Calculations on SrFePt intermetallic in No. 74 (-1.2% [100] uniaxial strain) with PET-OMat-S (machine-learned potential) yield a strain energy of 0.914 meV/atom and a σ_uniaxial (tensile > 0) of -1.274 GPa.

With PBEsol, we obtain for ordered Ta1.5Nb0.5VN3 in No. 150 (-1.6% (0001) biaxial strain) an a-axis lattice constant of 5.020 Å, a cell parameter along the c axis of 5.660 Å, a crystal density of 11.05 g cm⁻³, a mean nearest-neighbor separation of 2.029 Å, a shortest V nearest-neighbour distance of 2.083 Å and a longest V bond length in the first coordination shell of 2.093 Å.

With r2SCAN, we obtain for ScAgOS in No. 119 an electron effective mass of 0.36 m_e.

With PBE, we obtain for TiTaGe2 in Pmm2 (on the lattice of TiTaSi2) a computed E_g of 0.00 eV.

Calculations on Na4CoSn2 in C2/m with PBE yield a maximum atom-resolved spin moment of 1.470 Bohr magnetons.

With optB86b-vdW, we obtain for MnPtGa intermetallic in No. 194 a magnetic moment per atom of 1.14 μB per atom. As measured, it has a saturation moment per atom of 0.8767 μB (Ni2In type, powder, 4 K, VSM magnetometry).

Calculations on a sheet of Sb2STe2 with PBE+D3 yield a wavenumber of the lowest-lying optical phonon at the Brillouin zone centre (negative if imaginary) of 43.54 cm^-1.

Calculations on Co4N (tetracobalt nitride) in No. 221 with PBE yield a magnetic moment per atom of 1.27 μB per atom.

Calculations on PtAsCu6 in No. 225 (using the PdPtCu6 cell parameters) with PBE yield a N(E_F) of 0.378 states/eV per atom.

With HSE06@PBE, we obtain for wurtzite cadmium monosulfide in No. 186 a computed smallest valence-to-conduction band gap at the same k-point of 2.114 eV. In experiments on it, the band gap is 2.42 eV (hexagonal).

Calculations on GaAlInB5N8 in No. 6 with revPBE yield an electron effective mass of 0.76 m_e.

With PBEsol, we obtain for rock-salt magnesium monosulfide in No. 225 (+1.5% (111) biaxial strain) an electron effective mass of 0.34 m_e.

With WC, we obtain for RhPtCuAl intermetallic in No. 216 (at 6 GPa) a N(E) within ~0.2 eV of E_F of 0.682 states/eV per atom and a mean Fermi velocity ⟨v_F⟩ of 4.027 10⁵ m/s.

Calculations on Pt3PdSi4 (platinum palladium silicide) in No. 6 (sheared by +2.4% between the [001] and [100] axes) with SevenNet-0 (machine-learned potential) yield a strain energy of 1.475 meV/atom and a shear stress of 1.279 GPa.

With r2SCAN, we obtain for YSc2Al2N5 (yttrium scandium aluminum nitride) in No. 160 a harmonic average of the effective mass of holes over crystal directions of 0.425 m_e.

Calculations on Nb (columbium) in No. 225 with RPBE yield a N(E) within ~0.2 eV of E_F of 1.538 states/eV per atom and a mean Fermi velocity ⟨v_F⟩ of 4.830 10⁵ m/s.

With HSE06, we obtain for α-cristobalite SiO2 in P41212 a computed E_g of 7.42 eV. As measured, SiO2 (hexagonal, P3121) has a band gap of 8.9 eV (direct).

Calculations on GeO (germanous oxide) in No. 129 (at 1.5 GPa) with r2SCAN+rVV10 yield an a-axis lattice constant of 3.540 Å, a cell parameter along the c axis of 4.212 Å, a crystal density of 5.576 g cm⁻³, a mean nearest-neighbor separation of 2.047 Å, a shortest Ge nearest-neighbour distance of 2.047 Å and a longest Ge bond length in the first coordination shell of 2.047 Å.

With r2SCAN, we obtain for Co4NiSi10 in C2/m an average volume per atom of 12.6 Å³/atom.

With HSE03, we obtain for MgCd2Se3 in P21 a computed smallest valence-to-conduction band gap at the same k-point of 2.001 eV.

Calculations on Sc6YN7 (scandium yttrium nitride) in No. 166 with PET-OMAD-S+D3(BJ) (machine-learned potential) (remark: without LO-TO splitting) yield an ω_max(Γ) of 667 cm^-1.

With PBEsol, we obtain for Bi2RuFeO6 (bismuth ruthenium iron oxide) in No. 146 (+3.6% [0001] uniaxial strain) a N(E) within ~0.2 eV of E_F of 0.687 states/eV per atom, a spin polarization P close to the Fermi level of 26.65 %, a maximum atom-resolved spin moment of 3.620 Bohr magnetons, a strain energy of 2.342 meV/atom and a σ_uniaxial (tensile > 0) of 2.022 GPa.

Calculations on La3Ti2N3O4 in No. 119 (+1% [110] uniaxial strain) with MACE-MPA-0 (machine-learned potential) yield an average volume per atom of 13.5 Å³/atom.

Calculations on BaTi2O5 in C2/m (-3% biaxial strain in the (001) plane) with PBE (remark: doubtful) yield a harmonic average of the effective mass of holes over crystal directions of 5.681 m_e.